DFT results

| crystal | symmetry | case | method | remark | result | experiment |
|---|---|---|---|---|---|---|
| Mo2 Re1 S8 Zr1 | P3m1 | - | PBE+D3(BJ) | - | maximum site-projected spin moment 0.338 Bohr magnetons | - |
| Cd2 Mg1 Se3 | P3m1 | uniaxially strained by +3% along [1-100] | DFT (PBE) | doubtful: it includes the strain energy of another functional's geometry | ΔE vs. the undeformed cell -0.520 meV per atom | - |
| Ba2 O6 Ti1 Zr1 | P4/mmm | uniaxially strained by +1% along [001] | MACE-MPA-0 (machine-learned potential) | - | ΔE vs. the undeformed cell 1.027 meV per atom; tension-positive uniaxial stress 2.269 GPa | - |
| Zn4VN4 | P-43m | - | DFT (PBEsol) | - | magnetic moment per atom 0.11 μB/atom | - |
| boron subarsenide (B$_6$As) | - | - | DFT (PBE) | - | volume 9.3 Å³ per atom | - |
| Ag1 Cu1 In2 Se4 | Ama2 | - | DFT (PBE) | - | theoretical bandgap 0.00 eV | Ag1 Cu1 In2 Se4 (alloy, I-42d): band gap = 1.14 eV (film, optical absorption) |
| Ti3NiSi4 | Pmc21 | +0.5% biaxial strain in the (001) plane | DFT (PBE) | - | theoretical bandgap 0.00 eV | - |
| Sb2 Si1 | Pa-3 | - | DFT-LDA | - | volume 23.7 Å³ per atom | - |
| Al2 N7 Sc5 | R-3m | uniaxially strained by +2% along [0001] | PET-MAD-S 1.6 (machine-learned potential) | - | volume 10.5 Å³ per atom | - |
| CaCo2Ge2O8 | Cc | - | r2SCAN meta-GGA | - | theoretical k-mesh bandgap (can be wider than the actual bandgap, values under 0.1 eV given as 0) 0.77 eV | - |
| B1 N2 Sb1 | R3m | - | vdW-DF-C09 | - | electronic density of states near the Fermi level (within about 0.2 eV) 0.237 states/eV per atom; ⟨v$_F$⟩ 5.004 10⁵ m/s | - |
| Al3 As3 In2 Sb2 | R3m | under 2 GPa pressure | HSE06 hybrid DFT | - | theoretical bandgap 0.39 eV | - |
| Ga1 In1 O3 | R3c | ε$_{biax}$ = +3% in the (11-20) plane, all other strains zero | DFT (PBE) | - | electron effective mass 0.14 mₑ | - |
| B2 Co3 Pd1 | Fmm2 | - | WC | - | magnetic moment per atom 0.46 μB/atom | - |
| Mo2 Se3 Te1 | P3m1 | (0001) biaxial strain, ε = -3% | PET-OMAD-S+D3(BJ) (machine-learned potential) | without LO-TO splitting | highest optical phonon frequency at Γ 361 1/cm | - |
| Al1 Ga1 Se2 Te2 Tl2 | - | 2D slab | DFT (PBE) | - | reciprocal of the direction-averaged inverse hole effective mass 0.234 mₑ | - |
| Rh2O3(II)-type indium(III) oxide | - | ε$_{biax}$ = -1.5% in the (100) plane, all other strains zero | DFT (PBE) | - | average distance from each atom to its closest neighbor 2.146 Å; shortest bond length from In to its first coordination sphere 2.140 Å; largest In–ligand distance in the first coordination shell 2.331 Å | - |
| magnesium hafnate | Cm | keeping the CdHfO$_3$ lattice | DFT-LDA | - | theoretical minimum vertical band gap 3.349 eV | - |
| Ag | Fm-3m | - | DFT-LDA | - | electronic density of states near the Fermi level (within about 0.2 eV) 0.256 states/eV per atom; ⟨v$_F$⟩ 14.37 10⁵ m/s; isotropic shear modulus μ (Hill approximation) 39.65 GPa; modulus of elasticity (Hill average) 108.6 GPa; elastic stiffness constant C$_{11}$ 167.4 GPa; elastic stiffness constant C$_{12}$ 125.1 GPa | shear modulus = 29 GPa (polycrystal, cast block, average over directions, torsion), Young's modulus = 82.7 GPa (fcc), C11 = 124 GPa (single crystal, 300 K), C12 = 89.4 GPa (single crystal) |
| Al2 Pd1 Si2 | P-3m1 | - | DFT-LDA | - | electronic density of states near the Fermi level (within about 0.2 eV) 0.305 states/eV per atom | - |
| BeCd2 | Amm2 | - | DFT-LDA | - | volume 17.2 Å³ per atom | - |
| Hf1 O8 Ti2 V1 | P2 | (010) biaxial strain, ε = +1.6% | WC | - | magnetic moment per atom 0.08 μB/atom | - |
| rutile niobium dioxide | P4$_2$/mnm | - | CHGNet 0.3.0 (machine-learned potential) | - | volume 12.2 Å³ per atom | NbO2 (I41/a): volume = 11.68 Å³/atom (diffraction) |
| Al1 B1 N2 | C2/m | - | DFT-LDA | - | volume 10.0 Å³ per atom | - |
| Fe1 Ni4 Se8 Y1 | F-43m | under 3 GPa pressure | DFT (PBE) | - | magnetic moment per atom 0.03 μB/atom | - |
| RuCuAl4 | P4/nmm | -1% biaxial strain in the (001) plane | r2SCAN meta-GGA | - | volume 16.1 Å³ per atom | - |
| Hf1 Nb2 O8 Ti1 | Pmmm | - | DFT (PBEsol) | - | volume 11.6 Å³ per atom | - |
| CrB-type tungsten monoboride | - | uniaxially strained by +0.75% along [001] | DFT (PBE) | - | electronic density of states near the Fermi level (within about 0.2 eV) 0.405 states/eV per atom; ⟨v$_F$⟩ 6.572 10⁵ m/s; ΔE vs. the undeformed cell 0.655 meV per atom; tension-positive uniaxial stress 2.934 GPa | - |
| Ba1 F4 Sr1 | P4/nmm | (001) biaxial strain, ε = -0.5% | DFT (PBEsol) | - | volume 17.5 Å³ per atom | - |
| Cd2 F6 Pb1 | I4/mmm | (001) biaxial strain, ε = -1.5% | PET-MAD-S 1.6 (machine-learned potential) | - | volume 14.1 Å³ per atom | - |
| beta-lithium aluminide | - | - | DFT (PBE) | - | electronic density of states near the Fermi level (within about 0.2 eV) 0.179 states/eV per atom; ⟨v$_F$⟩ 5.533 10⁵ m/s | - |
| Hf1 O6 Pb1 Sc2 | P4/mmm | - | PW91 | doubtful: it includes the strain energy of another functional's geometry | E$_f$ -2.51 eV/atom | - |